Calculated properties

According to rev-vdW-DF2, SnGeSe2 [Pmn2_1] has a cell volume per atom of 25.3 Å³/atom.
At the PBEsol level, PbBi2O4 [C2/m] shows a cell volume per atom of 18.1 Å³/atom.
According to PET-OMAD-S (machine-learned potential), copper germanium telluride [Imm2] has a cell volume per atom of 26.4 Å³/atom.
According to PBEsol, Ni3Ir2Si5 [C2/m] has a cell volume per atom of 12.2 Å³/atom.
According to TM, InBi [P-6m2] (+2% uniaxial strain along [0001]) (remark: doubtful: it relaxed to a cell whose proportions differ from the given one's by over 8%) has a cell volume per atom of 28.1 Å³/atom. Measurements on unstrained InBi (P4/nmm) find a volume of 29.88 Å³/atom (diffraction).
According to PET-OMat-S (machine-learned potential), CsGeBi [P63mc] has a cell volume per atom of 40.5 Å³/atom.
According to SevenNet-l3i5 (machine-learned potential), Ti4SnSb [P-6m2] has a cell volume per atom of 18.4 Å³/atom.
According to PET-OMAD-S+D3(BJ) (machine-learned potential), Nb3TeI7 [P3m1] (uniaxial [11-20] strain of +0.8%) has a cell volume per atom of 28.8 Å³/atom.
According to BEEF-vdW, Mg2AgAlTe4 [I-42m] ((100) in-plane biaxial strain of -0.5%) has a cell volume per atom of 33.4 Å³/atom.
At the PBEsol level, ScTiRu6B [P4_2/mmc] shows a cell volume per atom of 13.6 Å³/atom.
According to PET-OMAD-S (machine-learned potential), Hf5C3P2 [R-3m] has a cell volume per atom of 14.3 Å³/atom.
According to MACE-MPA-0 (machine-learned potential), Ta4AlW5 [P4/mmm] ((100) in-plane biaxial strain of +2.4%) has a cell volume per atom of 17.1 Å³/atom.
At the SevenNet-0+D3(BJ) (machine-learned potential) level, Ag2InF5 [Cmcm] (+1% biaxial strain in the (010) plane) shows a cell volume per atom of 18.2 Å³/atom.
According to r2SCAN, CaPdSn2 [Cmcm] (under an applied pressure of 2 GPa) has a cell volume per atom of 22.6 Å³/atom.
At the PBEsol level, CoCuO4 [I4_1md] shows a cell volume per atom of 9.0 Å³/atom.
At the EAM (force field) level, WCo4Al3 [I4/mmm] shows a cell volume per atom of 13.5 Å³/atom.